First-principles data

compound; space group; system; method; result; experiment
ε-Bi2O3; Pccn; -; r2SCAN+rVV10; "change of the mean refractive index with pressure 34.49 10⁻³ per GPa; largest stress-optic coefficient 17.26 per TPa; largest acousto-optic figure of merit for longitudinal sound 83.00 10⁻¹⁵ s³/kg; largest Brillouin figure n⁷p²/ρv 720.9 10⁻⁹ m² s/kg"; -
BeGeS2Cl2; I41/a; temperature: 300; r²SCAN; "lattice thermal conductivity in its best direction at 300 K by the Boltzmann equation in r2SCAN 1.06 W/(m K); mean lattice thermal conductivity with one isotope of each element at 300 K by the Boltzmann equation in r2SCAN 1.00 W/(m K); share of the heat-carrying phonons' scattering that is by four-phonon collisions at 300 K by the Boltzmann equation in r2SCAN 17.0 %; free path beyond which half of the heat is carried at 300 K by the Boltzmann equation in r2SCAN 20.5 nm; lattice thermal conductivity along a at 300 K by the Boltzmann equation in r2SCAN 1.06 W/(m K); lattice thermal conductivity along b at 300 K by the Boltzmann equation in r2SCAN 1.06 W/(m K)"; -
Lu2SnC; R-3m; -; PBEsol; volume 19.9 Å³ per atom; -
ZnBeSe2(102) surface; I-42d; -; r²SCAN; surface energy 0.48 J/m²; -
InMo3Tc3Se8; R3; -; r2SCAN+rVV10; computed band gap 0.87 eV; -
MnIrSn(011) surface; Cmcm; -; r²SCAN; surface energy 1.36 J/m²; -
Ni3N; P6322; (0001) surface, no spin; r²SCAN; work function 5.40 eV; -
Pd3Te4; R-3m; spin-orbit: if heavy; Ziman's formula (on r2SCAN's electron-phonon coupling, with PBEsol's spin-orbit correction); rise of the phonon-limited resistivity with temperature at 300 K in r2SCAN, with any correction for spin-orbit coupling 0.345 % per K; -
Pd5Cu2In2(151) surface; Cmmm; -; r²SCAN; surface energy 1.45 J/m²; -
Sn3GeO4(2-1-13) surface; R3; -; r2SCAN+rVV10; surface energy 0.56 J/m²; -
LaP; P63/mmc; -; HSE06; computed least direct gap 0.57 eV; -
LiTiOF; Pc; -; r²SCAN; "shear modulus 44 GPa; Young's modulus 114 GPa"; -
CsBi3Ge2As6O24; P-3; -; r²SCAN; volume 12.8 Å³ per atom; -
In3Te; R-3m; spin-orbit: if heavy; the Boltzmann equation for a metal (on r2SCAN's electron-phonon coupling, with PBEsol's spin-orbit correction); "phonon-limited resistivity at 300 K in r2SCAN, with any correction for spin-orbit coupling 25.14 μΩ cm; phonon-limited resistivity at 300 K along the best direction in r2SCAN, with any correction for spin-orbit coupling 23.57 μΩ cm; ratio of the highest to the lowest resistivity by direction in r2SCAN, with any correction for spin-orbit coupling 1.10; mean free path of electrons at 300 K in r2SCAN, with any correction for spin-orbit coupling 6.2 nm; Drude lifetime of the electrons at 300 K in r2SCAN, with any correction for spin-orbit coupling 5.5 fs; resistivity at 300 K of a square wire 8 nm wide in r2SCAN, with any correction for spin-orbit coupling 40.3 μΩ cm"; -
Ga2SiO5; P-1; temperature: 600; r²SCAN; lattice thermal conductivity along c at 600 K by the Boltzmann equation in r2SCAN 4.33 W/(m K); -
Ti5Ge3; P63/mcm; -; r²SCAN; volume 16.0 Å³ per atom; volume 16.06 Å³/atom (diffraction)